DFT results

PBEsol gives V₄AuCuC₂ (P-6m2, no. 187) a volume of 11.6 Å³/atom.
PET-MAD-S 1.6+D3(BJ) (machine-learned potential) predicts that CsSnGaF6 (P1) has a shear modulus (Hill average) of 13.13 GPa, a Young's modulus (Hill average) of 33.23 GPa, a Poisson's ratio (Hill average) of 0.266, a longitudinal speed of sound in a polycrystal of 3.007 km/s, a transverse speed of sound in a polycrystal of 1.699 km/s and an elastic Debye temperature of 216.0 K.
LDA predicts that In3GaAs4 (P-4m2) (remark: without LO-TO splitting) has a highest zone-center phonon frequency of 250 cm-1.
HSE06 gives CaCdGe (P4/nmm, no. 129) (remark: without LO-TO splitting) a highest zone-center phonon frequency of 185 cm-1.
r2SCAN gives ordered PbS₀.₅Se₀.₂₅Te₀.₂₅ (R3m, no. 160) (remark: doubtful) a mean electron effective mass of 0.15 m_e.
PBEsol gives Sc₂RuAgC (P4/mmm, no. 123) a formation energy of -0.43 eV/atom.
HSE06 predicts that RbPbSbBr₂Cl₄ (C2, no. 5) has a formation energy of -1.23 eV/atom.
PBEsol+DMFT predicts that A15 V₃Pb has a largest lasting moment of a d shell in the paramagnet of 0.426 μB, a largest instantaneous moment of a d shell of 1.984 μB and a mass enhancement of the quasiparticles of 1.473.
PBEsol gives LiPbNO (R3m, no. 160) a shear modulus (Hill average) of 29.68 GPa, a Young's modulus (Hill average) of 77.91 GPa, an elastic constant C11 of 151.9 GPa, an elastic constant C12 of 58.84 GPa, an elastic constant C13 of 32.62 GPa and an elastic constant C33 of 96.14 GPa.
PBEsol gives MoPt₃ (Pmmn, no. 59) ((100)-plane biaxial strain: -0.8%) (remark: without LO-TO splitting) a highest zone-center phonon frequency of 204 cm-1.
HSE06 predicts that La₂AsTe (R-3m, no. 166) has an elastic Debye temperature of 249.7 K.
optPBE-vdW predicts that AlP3 (R-3m) has a bulk modulus of 66 GPa.
HSE06 gives SrGaB₂O₆ (R-3, no. 148) ((0001)-plane biaxial strain: -1%) a density of states within about 0.2 eV of the Fermi level of 0.536 states/eV per atom, an energy relative to the unstrained cell of 1.384 meV/atom and a mean in-plane stress, positive in tension of -2.130 GPa.
PET-OMat-S (machine-learned potential) predicts that NiIn₄ (Pm-3m, no. 221) (remark: without LO-TO splitting) has a highest zone-center phonon frequency of 264 cm-1.
PET-MAD-S 1.6 (machine-learned potential) gives TiRh₅ (Cmmm, no. 65) a volume of 14.0 Å³/atom.
PBEsol gives NbRu2Cu (Fm-3m) a lowest optical phonon at the zone centre (negative if imaginary) of 160.4 cm⁻¹.
PBEsol gives ordered Si₀.₅Ge₀.₅ (Pmma, no. 51) (under biaxial strain of +4.5% in the (010) plane, other dimensions fixed) an energy relative to the unstrained cell of 48.56 meV/atom and a mean in-plane stress, positive in tension of 7.381 GPa.
Experimentally, Mg2SiO4 (forsterite, Pnma) has a band gap of 8.7 eV (300 K, normal-incidence specular reflectance). optB88-vdW predicts that Mg₂SiO₄ (magnesium orthosilicate) (P-3m1, no. 164) has a computed smallest direct gap of 4.881 eV.
r2SCAN+D3(BJ)-ATM predicts that MgCd4Se5 (R3m) has a hole mass (harmonic mean over directions) of 0.318 m_e.
vdW-DF3-opt1 gives ZrTe (zirconium monotelluride) (P4/nmm, no. 129) ((001)-plane biaxial strain: +1.2%) a lowest optical phonon at the zone centre (negative if imaginary) of 58.04 cm⁻¹.
HSE03 gives Hf₂AlC (R3m, no. 160) a computed band gap of 0.00 eV.
HSEsol predicts that CaAlNi₄ (F-43m, no. 216) has a bulk modulus of 141 GPa.
r2SCAN gives SrSnF₆ (P312, no. 149) a volume of 17.1 Å³/atom.
Experimentally, unstrained Al2O3 (R-3c) has a volume of 8.49 Å³/atom (298 K, diffraction). PET-OMat-S (machine-learned potential) gives Al₂O₃ (alumina) (Cmc2₁, no. 36) ((001)-plane biaxial strain: +1%) a volume of 13.7 Å³/atom.
HSE06 predicts that BeAg₂I₄ (I-42m, no. 121) has a computed smallest direct gap of 3.584 eV.
PET-OMat-S (machine-learned potential) gives MgGa2GeN4 (I-42m) (-0.5% uniaxial strain along [001]) a lowest optical phonon at the zone centre (negative if imaginary) of 196.9 cm⁻¹.
PET-MAD-S 1.6 (machine-learned potential) predicts that AgY₂AsTe₂ (I-4m2, no. 119) has a volume of 35.6 Å³/atom.
r2SCAN predicts that AgAu₂TeSe₃Br (Cm, no. 8) has a computed smallest direct gap of 1.073 eV.
MACE-MPA-0 (machine-learned potential) gives ordered Cs₀.₅Na₀.₅NbO₃ (Pm, no. 6) (remark: without LO-TO splitting) a highest zone-center phonon frequency of 829 cm-1.
r2SCAN gives ZrHf2B6 (P6/mmm) a phonon-limited resistivity at 300 K of 5.1 μΩ cm.
r2SCAN+D3(BJ)+SOC gives CaZn₃Al (I4mm, no. 107) (at p = 2 GPa) a computed band gap of 0.00 eV.
r2SCAN gives T′-phase lanthanum cuprate (under biaxial strain of +3% in the (110) plane, other dimensions fixed) a density of states within about 0.2 eV of the Fermi level of 0.112 states/eV per atom, an energy relative to the unstrained cell of 24.82 meV/atom and a mean in-plane stress, positive in tension of 8.639 GPa.